Simulation summary

| Compound | Space group | Case | Theory | Theoretical band gap [eV] | experiment |
|---|---|---|---|---|---|
| potassium lithium lutetium antimonide KLi₂LuSb₂ | P3̄m1, #164 | (112̄0) facet, 4.6 Å film | DFT (r2SCAN) | 1.34 | - |
| Li₂B₂Se₃S | C2, #5 | - | hybrid DFT (HSE06) | 2.89 | - |
| intermetallic MgHfZrAg | - | thin (110)-oriented layer, about 9 Å thick, with Au for the outermost Ag | hybrid DFT (HSE06) | 0.00 | - |
| intermetallic TiV₂Ir | Ama2, #40 | (110) facet, 7.8 Å film | DFT-PBEsol | 0.00 | - |
| NbK₃Se₂Te₂ | Fmm2, #42 | (110) facet, 16.2 Å film | DFT-PBEsol | 1.36 | - |
| Pb3SnS4 | R-3m | (10-10) surface, 3.6 Å film | hybrid DFT (HSE06) | 1.29 | - |
| copper silver titanium telluride CuAg₃TiTe₄ | I222, #23 | - | hybrid DFT (HSE06) | 1.66 | - |
| intermetallic TiAu₂Zn₂ | Cmcm, #63 | (001) facet, 8.6 Å film | HSEsol | 0.00 | - |
| TiCo | Cmcm | (001) surface, 6.0 Å film | DFT (r2SCAN) | 0.00 | bulk TiCo (Pm-3m): band gap = 0 eV (a metal, no gap) |
| intermetallic TiNi₃Al₄ | I4/mmm, #139 | (100) facet, 9.7 Å film | hybrid DFT (HSE06) | 0.00 | - |
| Al₂PAs | - | thin (110)-oriented layer, about 8 Å thick, with Sb for the outermost As | hybrid DFT (HSE06) | 1.66 | - |
| epsilon-InSe | - | isolated sheet, 2 layers | HSE06@PBE | 1.71 | InSe (P-6m2): optical gap = 1.9 eV (film, 2 layers, 300 K, photoluminescence) |
| NbPtGe | Pnma | - | hybrid DFT (HSE06) | 0.00 | band gap = 0 eV (metallic, no gap) |
| ZrHfSSe₃ | Cm, #8 | - | GLLB-SC | 1.19 | - |
| Ru2CoNiAl4 | I4/mmm | (100) surface, 4.2 Å film | hybrid DFT (HSE06) | 0.00 | - |
| silver aluminum selenide AgAlSe₂ | P4₂/m, #84 | - | hybrid DFT (HSE06) | 3.58 | AgAlSe2 (I-42d): band gap = 2.55 eV |
| FrSeO₂F | P2₁/m, #11 | - | sX-LDA | 5.08 | - |
| PbAt₂ | R3̄m, #166 | isolated sheet, 1 layer | HISS+SOC | 1.47 | - |
| intermetallic Mg₅Au₆Ga | Immm, #71 | (001) facet, 13.9 Å film | DFT (r2SCAN) | 0.00 | - |
| AgAs2 | P21/c | (001) surface, 15.4 Å film | sX-LDA | 0.27 | - |
| intermetallic Ti₂Cr | I4/mmm, #139 | (101) facet, 5.8 Å film | TM | 0.00 | - |
| La₂NSeF | C2/m, #12 | (110) facet, 15.1 Å film | hybrid DFT (HSE06) | 3.03 | - |
| intermetallic Ni₂Ga₂Al | - | thin (112̄0)-oriented layer, about 8 Å thick (on the ordered crystal's own axes), with Sn for the outermost Al | DFT-PBEsol | 0.00 | - |
| Ti5As2S | Pbam | - | rMS-RPBEl | 0.00 | - |
| magnesium molybdenum silicide MgMo₂Si₂ | P4/mbm, #127 | - | PBEsol+DMFT | 0.00 | - |
| tantalum titanium carbide TaTi₂C₃ | P3̄m1, #164 | (101̄0) facet, 10.7 Å film | optB88-vdW | 0.00 | - |
| Mo3PtSe4Te4 | R3m | - | MVS | 0.00 | - |
| YAgSe2 | P-3m1 | (11-20) surface, 16.1 Å film | DFT (LDA) | 1.36 | - |
| NbTiCN | C2/m, #12 | (110) facet, 7.8 Å film | hybrid DFT (HSE06) | 0.00 | - |
| sodium cadmium tin selenide Na₂CdSnSe₄ | I4̄2m, #121 | - | HLE17 | 1.99 | - |
| BaAgAuF12 | Pmm2 | - | vdW-DF-cx | 0.21 | - |
| intermetallic Ta₂CrMo₂Fe | C2/m, #12 | - | DFT-PBEsol | 0.00 | - |